PBE gives TiTa3C4 (C2/m) a density of states N(E) averaged over approximately E_F ± 0.2 eV of 0.308 states/eV per atom.
PBEsol predicts that ordered InP0.25As0.25Sb0.5 (Cm) (biaxial ε_∥ = +1%, (001) plane) has a longest center-to-vertex distance in the In coordination polyhedron of 2.841 Å and an out-of-plane strain normal to (001) of -0.968 %.
PBE gives V3Ti3GeSi2 (P-62m) a density of states N(E) averaged over approximately E_F ± 0.2 eV of 1.014 states/eV per atom, a spin polarisation near the Fermi level of 46.47 % and a maximum spin magnetic moment on a single atom of 0.556 μB.
MACE-MPA-0 (machine-learned potential) gives Zn5CdS6 (R3m) (+2% uniaxial strain parallel to [0001]) a total energy per atom referenced to zero strain of 2.834 meV/atom and a uniaxial tensile stress (negative in compression) of 2.157 GPa.
SevenNet-l3i5 (machine-learned potential) predicts that ordered Hf0.6Zr0.2Ti0.2N (Imm2) has a cell volume per atom of 11 Å^3/atom.
PBEsol predicts that ordered Sn0.25Ge0.75 (R3m) ((0001) biaxial strain, ε_∥ = +1%, ε_⊥ = 0) has a density of states N(E) averaged over approximately E_F ± 0.2 eV of 0.075 states/eV per atom, a total energy per atom referenced to zero strain of 2.010 meV/atom and an avg. in-plane stress (+ = tension) of 1.381 GPa.
In experiments on unstrained ZrO2 (P21/c), the volume is 11.70 Å³/atom (diffraction). PET-MAD-S 1.6 (machine-learned potential) gives monoclinic ZrO2 (P21/c) (-0.8% biaxial strain in the (100) plane) a cell volume per atom of 12 Å^3/atom.
PBE gives Ga7P4As3 (R3m) a hole effective mass (harmonic mean over directions) of 0.133 m_0.
LDA predicts that Ga6Fe6Hf (Immm) (biaxial ε_∥ = -1.5%, (001) plane) has a longest center-to-vertex distance in the Fe coordination polyhedron of 2.522 Å and an out-of-plane strain normal to (001) of 1.014 %.
EAM (force field) predicts that Cu2CoPt (R3m) has an elastic stiffness c44 of 40.36 GPa, a Poisson's ratio ν_H in the Hill approximation of 0.358, a polycrystalline longitudinal elastic wave velocity v_l of 3.990 km/s, an isotropic aggregate V_S of 1.875 km/s and a Debye temperature from elastic constants of 271.9 K.
r2SCAN gives ordered Ta0.5Nb0.5C (P-6m2) ((10-10) biaxial strain, ε_∥ = +2.25%, ε_⊥ = 0) a calculated energy band gap of 0.0 eV.
LAK predicts that SnTiTe4 (P3m1) has a calculated energy band gap of 0.0 eV.
PET-OMAD-S (machine-learned potential) predicts that LaY3Pt4Bi4 (Cm) (+2.4% biaxial strain in the (001) plane) has a cell volume per atom of 26 Å^3/atom.
r2SCAN predicts that YGa3N4 (P-43m) has a calculated min. direct gap of 2.284 eV.
PBEsol predicts that ordered W0.5Mo0.5O3 (P2_1/m) has an isotropic shear modulus μ (Hill approximation) of 88.94 GPa and a VRH-averaged elastic modulus E of 224.0 GPa.
LDA gives ordered In0.2Al0.8As0.8Sb0.2 (Imm2) (+1.2% uniaxial strain parallel to [100]) a lattice parameter a of 4.165 Å, a lattice parameter b of 4.115 Å, a lattice parameter c of 28.88 Å, a D_calc of 4.323 g/cm^3, an average nearest-neighbor distance ⟨d_NN⟩ of 2.495 Å and a min. Al–1NN distance of 2.458 Å.